Calculated properties

With DFT-PBEsol, we obtain for Mo₄C₃ [R3m, No. 160] an average volume per atom of 11.0 Å3/atom.
Calculations on Cu₂BaAs₂ [P4/mmm, No. 123] with rSCAN yield an average volume per atom of 21.1 Å3/atom.
Calculations on TiHfSi [P6̄2m, No. 189] with DFT-PBEsol yield an average volume per atom of 16.8 Å3/atom.
With DFT (r2SCAN), we obtain for RbK2F3 [Immm] an average volume per atom of 20.9 Å3/atom.
Calculations on SnHgAg₂S₂Se₂ [Fmm2, No. 42] (-1.2% biaxial strain in the (001) plane) with DFT-PBEsol yield an average volume per atom of 25.4 Å3/atom.
Calculations on ordered Sn₀.₃₇₅Si₀.₁₂₅Ge₀.₅ [Cm, No. 8] (-3% uniaxial strain along [001]) with DFT-PBEsol yield an average volume per atom of 26.4 Å3/atom.
With DFT (r2SCAN), we obtain for BaCaSb2N2 [P-4m2] an average volume per atom of 22.0 Å3/atom.
Calculations on AlLa₂Te [P4/mmm, No. 123] with hybrid DFT (HSE06) yield an average volume per atom of 33.2 Å3/atom.
Calculations on Ga6BAs7 [R3m] with revPBE0 yield an average volume per atom of 21.9 Å3/atom.
With AFQMC, we obtain for zinc-blende GaSb [F4̄3m, No. 216] an average volume per atom of 28.1 Å3/atom.
With rVV10, we obtain for MoZrS₂SeTe [P1, No. 1] (remark: doubtful: it relaxed to a cell whose proportions differ from the given one's by over 8%) an average volume per atom of 22.9 Å3/atom.
Calculations on TiGeO₄ [Cmmm, No. 65] with DFT-PBEsol yield an average volume per atom of 10.0 Å3/atom.
With AM05, we obtain for Bi₂AgPt [P3̄m1, No. 164] an average volume per atom of 23.9 Å3/atom.
Calculations on PdZr₂Hf [P4/mmm, No. 123] with PET-OMat-S (machine-learned potential) yield an average volume per atom of 20.6 Å3/atom.
With hybrid DFT (HSE06), we obtain for Au₂AgSF₂ [Immm, No. 71] an average volume per atom of 17.4 Å3/atom.
Calculations on ordered Sn₀.₅Ge₀.₁₂₅Si₀.₃₇₅ [Pmm2, No. 25] with r²SCAN+SOC yield an average volume per atom of 27.5 Å3/atom.
Calculations on CdI2-type VTe₂ (-3% biaxial strain in the (0001) plane) with rVV10 yield an average volume per atom of 26.2 Å3/atom. As measured, unstrained VTe2 (C2/m) has a volume of 24.47 Å³/atom (diffraction).
With hybrid DFT (HSE06), we obtain for Pd₄Ru₂Sc₃Zr₃ [I4/mmm, No. 139] an average volume per atom of 17.8 Å3/atom.
Calculations on Al₄NPAs₂ [Pm, No. 6] with DFT-PBEsol yield an average volume per atom of 18.5 Å3/atom.
With DFT-PBEsol, we obtain for BaFeSeO6 [P312] an average volume per atom of 13.3 Å3/atom.
With rev-vdW-DF2, we obtain for Pb₃PtLa [I4mm, No. 107] an average volume per atom of 29.6 Å3/atom.
Calculations on Ge7C [Amm2] (+1.6% biaxial strain in the (001) plane) with DFT (r2SCAN) yield an average volume per atom of 20.4 Å3/atom.
With hybrid DFT (HSE06), we obtain for FePd [I41/amd] (-0.5% biaxial strain in the (001) plane) an average volume per atom of 14.1 Å3/atom.
With DFT-PBEsol, we obtain for ordered NaIn₀.₅Ga₀.₅H₂ [Amm2, No. 38] (+2.4% uniaxial strain along [001]) an average volume per atom of 16.1 Å3/atom.
Calculations on CoV₅ [P2/m, No. 10] with DFT (r2SCAN) yield an average volume per atom of 12.6 Å3/atom.
Calculations on In2AlN3 [P-3m1] (at 9 GPa) with DFT (r2SCAN) yield an average volume per atom of 10.8 Å3/atom.
With BLYP, we obtain for ordered Ga₀.₅Al₀.₅BN₂ [R3m, No. 160] (+1% biaxial strain in the (0001) plane) an average volume per atom of 8.9 Å3/atom.
Calculations on cubic CaGeO₃ perovskite with AFQMC yield an average volume per atom of 10.4 Å3/atom. In experiments on CaGeO3 (Pnma), the volume is 10.32 Å³/atom (diffraction).
Calculations on HfO2 [Pca21] with PET-MAD-S 1.6 (machine-learned potential) yield an average volume per atom of 11.1 Å3/atom. Experimentally, HfO2 (P21/c) has a volume of 11.53 Å³/atom (diffraction).
Calculations on Ba3Mg2 [P-3m1] with WC yield an average volume per atom of 43.4 Å3/atom.
Calculations on AlBN₂ [Cm, No. 8] (-0.5% biaxial strain in the (100) plane) with r²SCAN+rVV10 yield an average volume per atom of 8.9 Å3/atom.
Calculations on RhCuS₂ [R3̄m, No. 166] with r²SCAN+D3(BJ)-ATM+SOC yield an average volume per atom of 18.0 Å3/atom.